Simulation summary

1. LiAlGe (F-43m): LDA bulk modulus 63 GPa
2. Fe2Co2Pt (R3m): EAM (force field) bulk modulus 157 GPa
3. monoclinic B₂NP (C2/m): rVV10 bulk modulus 90 GPa
4. CTiO4 (F-43m): AM05 bulk modulus 138 GPa
5. PtAs2 (Pa-3): GGA-PBEsol bulk modulus 157 GPa [experimental value: bulk modulus = 220 GPa (high-pressure equation of state)]
6. tetragonal RhNiAl₂ (P4/mmm): GGA-PBE bulk modulus 176 GPa
7. tetragonal YSc₂GaN₄ (I4/mmm), keeping the YSc₂InN₄ lattice: r²SCAN+D3(BJ) bulk modulus 154 GPa
8. BiSb3Se2Te4 (R3m): PET-OMat-S+D3(BJ) (machine-learned potential) bulk modulus 29 GPa
9. body-centered cubic molybdenum: CHGNet 0.3.0 (machine-learned potential) bulk modulus 292 GPa [experimental value: bulk modulus = 263 GPa (bcc, polycrystal)]
10. Ge2SSe (R-3m): GGA-PBE bulk modulus 61 GPa
11. galena (lead monosulfide): GGA-PBE bulk modulus 53 GPa [experimental value: bulk modulus = 52.9 GPa]
12. trigonal Cd₂SnS₃ (P3̄m1): PET-OMat-S (machine-learned potential) bulk modulus 63 GPa
13. tetragonal Ni₂InSb (P4/mmm): PET-OMat-S (machine-learned potential) bulk modulus 105 GPa
14. cubic titanium(IV) oxide (Fm3̄m): SevenNet-l3i5 (machine-learned potential) bulk modulus 255 GPa [experimental value: TiO2 (rutile, P42/mnm): bulk modulus = 213.6 GPa (single crystal, 298 K, isothermal, ultrasonic)]
15. orthorhombic MnFe₂CoB₂ (Cmm2): SevenNet-l3i5 (machine-learned potential) bulk modulus 247 GPa
16. Hg3SeTe2 (P3m1), on the lattice of Cd3SeTe2: Stillinger-Weber (force field) bulk modulus 45 GPa
17. cubic Li₂PdAu (Fm3̄m): LDA bulk modulus 93 GPa
18. ZrSe2 (P-3m1): PBE+D3(BJ) bulk modulus 36 GPa
19. orthorhombic BaSrAs (Imm2): MACE-MPA-0 (machine-learned potential) bulk modulus 26 GPa
20. orthorhombic TaMo₆ (Fmmm): EAM (force field) bulk modulus 254 GPa
21. SnSi7 (P-43m), on the lattice of Si7Ge: GFN1-xTB (tight binding) bulk modulus 100 GPa
22. orthorhombic GeTeO₄ (Cmmm): MACE-MPA-0+D3(BJ) (machine-learned potential) bulk modulus 175 GPa
23. hcp metallic silver, relaxed from hcp: PET-OMAD-S (machine-learned potential) bulk modulus 115 GPa [experimental value: Ag (Fm-3m): bulk modulus = 101 GPa]
24. rhombohedral Pb₂NBr (R3̄m): PET-MAD-S 1.6 (machine-learned potential) bulk modulus 56 GPa